Simulation summary

According to r2SCANh, BaHo2ZnO5 [No. 62] (remark: 4f levels left out) has a computed energy band gap of 4.51 eV.
Experimentally, V3Si (Pm-3n) has a = 4.71 Å (A15, Cr3Si type). At the vdW-DF3-opt2 level, cubic V3Si shows a unit-cell edge length a of 4.671 Å.
According to PBEsol, Ta2NiS5 [Cmcm] has a ΔEf of -0.98 eV atom⁻¹.
In experiments on GeTe (R3m), a = 4.163 Å (powder X-ray diffraction). According to PBE+D3, alpha-GeTe [R3m] (remark: D3 may have made this false) has a unit-cell edge length a of 4.218 Å and a cell parameter along the c axis of 11.060 Å.
In the lab, EuSe (Fm-3m) shows a C44 of 22.8 GPa (NaCl type, single crystal). At the LDA level, rocksalt EuSe shows an elastic stiffness coefficient c33 of 159 GPa, an elastic stiffness coefficient c44 of 24.9 GPa and an elastic stiffness coefficient c66 of 24.9 GPa.
According to r2SCANh, EuIrGe3 [No. 107] has a ΔEf of -0.64 eV atom⁻¹.
At the r2SCAN+D4 level, AuBe5-type ZrNi5 [F-43m] shows a spin magnetic moment μS on the zirconium atom of 0.11 Bohr magnetons and a spin magnetic moment μS on the nickel atom of 0.69 Bohr magnetons.
In experiments on LiCl (Fm-3m), the bulk modulus is 29.8 GPa (rocksalt, 293 K). According to LDA, rock-salt LiCl [Fm-3m] has a bulk modulus of 41 GPa.
According to HSE06+D3, Ba2GdInTe5 [Cmc21] has a magnetic moment per atom of 0.78 μB per atom.
In the lab, La2Zr2O7 (Fd-3m) shows a bulk modulus of 168 GPa (powder, synchrotron XRD in a diamond anvil cell). According to PBE+D3, La2Zr2O7 [Fd-3m] has a bulk modulus of 163 GPa.
As measured, CeS (Fm-3m) has an ordered moment of 0.57 μB (cubic, for Ce, 4.2 K). According to r2SCAN, rocksalt CeS has a spin magnetic moment μS on the cerium atom of 1.03 Bohr magnetons.
When GaV4S8 (F-43m) is measured, a = 9.661 Å (300 K, X-ray powder diffraction). At the PBEsol level, GaV4S8 [F-43m] shows a unit-cell edge length a of 9.512 Å.
Measurements on Lu2O3 (Ia-3) find a volume of 14.04 Å³/atom (diffraction). At the PBEsol, at 300 K with vibrations, on the crystal relaxed again in that level, Lu2O3 [No. 206] shows a mean atomic volume of 13.8 Å³/atom.
Measurements on K2AgIn3Se6 (C2/c) find a volume of 29.69 Å³/atom (293 K, diffraction). At the r2SCAN+rVV10 level, K2AgIn3Se6 [No. 15] shows a mean atomic volume of 29.9 Å³/atom.
Experiment gives NaIO4 (I41/a) a refractive index of 1.705 (powder, at 589 nm, in the basal plane, grain immersion in white light). According to HSEsol, scheelite-type NaIO4 [I41/a] (remark: of the electrons alone, at long wavelengths) has a RI of 1.69 and an optical anisotropy Δn of 0.0427.
Experimentally, Ba2BiInSe5 (Cmc21) has a = 4.328, b = 19.117, c = 13.181 Å (293 K, diffraction, on the paper's own axes). At the HSE06 level, Ba2BiInSe5 [No. 36] shows a unit-cell edge length a of 4.325 Å, a unit cell dimension b of 19.306 Å and a cell parameter along the c axis of 13.345 Å.